DFT results

Calculations on KCaHS (R3m) with GGA-PBEsol yield a theoretical least direct gap of 3.31 eV.

With HSE, we obtain for Zn₂GaO₂N (R3m) a theoretical least direct gap of 2.40 eV, a theoretical band gap with spin-orbit coupling of 2.39 eV, a density of 5.82 g/cm³ and an energy above competing phases of 7 meV/atom.

With r²SCAN+rVV10, we obtain for Pt₂HfS₄ (I4₁/a) a theoretical least direct gap of 0.76 eV.

With HSE, we obtain for Be₂(BO₃)(OH)·H₂O (P1) a theoretical least direct gap of 7.63 eV.

With r²SCAN+rVV10, we obtain for LiBSe2 (I-42d) a theoretical least direct gap of 2.31 eV.

Calculations on chalcopyrite CdGeP2 (I-42d) with HSE yield a theoretical least direct gap of 1.68 eV, a theoretical band gap with spin-orbit coupling of 1.67 eV, a density of 4.56 g/cm³ and an energy above competing phases of -13 meV/atom. Experimentally, CdGeP2 (I-42d) has a band gap of 1.8 eV (0 K) and a density of 4.48 g/cm³ (chalcopyrite).

With revTPSS, we obtain for Zr₂Ru₃SiTe (R3m) a theoretical least direct gap of 0.77 eV.

Calculations on BePtS (Pca2₁) with HSE yield a theoretical least direct gap of 0.50 eV, a density of 6.89 g/cm³ and an energy above competing phases of 502 meV/atom.

Calculations on Li₂Ti₄O₉ (P-3c1) with HSE yield a theoretical least direct gap of 4.77 eV, a density of 3.87 g/cm³ and an energy above competing phases of 14 meV/atom.

With HSE, we obtain for orthorhombic perovskite lanthanum scandate a theoretical least direct gap of 5.85 eV and a theoretical band gap with spin-orbit coupling of 5.82 eV. In experiments on it, the band gap is 6.0 eV (onset of optical conductivity).

With HSE, we obtain for Li₂SnS₂ (P-3m1) a theoretical least direct gap of 1.96 eV and a theoretical band gap with spin-orbit coupling of 1.92 eV.

With HSE, we obtain for In₄Se₃ (tetraindium triselenide) (Pnnm) a theoretical least direct gap of 0.69 eV and a theoretical band gap with spin-orbit coupling of 0.68 eV. When it is measured, the band gap is 0.65 eV and the band gap is 0.62 eV (optical measurement).

With HSE, we obtain for HfOS (R3m) a theoretical least direct gap of 3.19 eV.

With r²SCANh, we obtain for Cs₂Hf₂Ge₃Ta₂O₁₆ (Cmm2) a theoretical least direct gap of 5.93 eV, a density of 4.38 g/cm³ and an energy above competing phases of 48 meV/atom.

With HSE, we obtain for Mg₂CdSb₂ (P4₂/nmc) a theoretical least direct gap of 1.36 eV.

Calculations on CsZn₂AlTe₄ (Ama2) with HSEsol yield a theoretical least direct gap of 2.29 eV and a density of 4.76 g/cm³.

Calculations on MgAl₃NOF₁₂ (Cm) with HSE yield a theoretical least direct gap of 4.46 eV.

With HSE, we obtain for kahlenbergite (KAl₁₁O₁₇) a theoretical least direct gap of 6.73 eV.

Calculations on CaGa₂Si₂As₂ (R-3m) with HSE yield a theoretical least direct gap of 1.13 eV.

Calculations on TlBaTiTaO₆ (R3m) with r²SCANh yield a theoretical least direct gap of 2.28 eV, a theoretical band gap with spin-orbit coupling of 2.11 eV, a density of 8.38 g/cm³ and an energy above competing phases of 67 meV/atom.

With HSE, we obtain for Ba₅In₄Sb₆ (Pmmn) a theoretical least direct gap of 0.75 eV and a theoretical band gap with spin-orbit coupling of 0.67 eV.

Calculations on CuSc₂PS₂ (R3m) with HSE yield a theoretical least direct gap of 1.96 eV.

With HSE, we obtain for RbAgCuTaTe₄ (Ama2) a theoretical least direct gap of 1.80 eV and a theoretical band gap with spin-orbit coupling of 1.75 eV.

With HSE, we obtain for MgGa₄Al₇Nb₃O₂₄ (Cm) a theoretical least direct gap of 2.12 eV.

With r²SCANh, we obtain for Li₃MnAl₃O₈ (R-3m) a theoretical least direct gap of 4.66 eV, a density of 3.67 g/cm³ and an energy above competing phases of 28 meV/atom.

Calculations on MgZn₃Sb₄ (P2₁) with HSE yield a theoretical least direct gap of 0.94 eV.

With HSE, we obtain for Pb₄Te₃S (R-3m) a theoretical least direct gap of 1.03 eV.

Calculations on NaYF₄ (sodium yttrium fluoride) (I4₁/amd) with r²SCAN yield a theoretical least direct gap of 7.89 eV.

With HSE, we obtain for Ca₄CoHf₅Ti₅TaO₂₈ (P1) a theoretical least direct gap of 3.64 eV and a theoretical band gap with spin-orbit coupling of 3.62 eV.

With HSE, we obtain for CaLu₃AlSiO₉ (P2₁/c) a theoretical least direct gap of 6.06 eV.

With HSE, we obtain for K₃Na₂LiAsP₁₇ (P1) a theoretical least direct gap of 2.39 eV, a density of 2.03 g/cm³ and an energy above competing phases of 21 meV/atom.

Calculations on BeThN₂ (R-3m) with HSE yield a theoretical least direct gap of 3.97 eV and a theoretical band gap with spin-orbit coupling of 3.06 eV.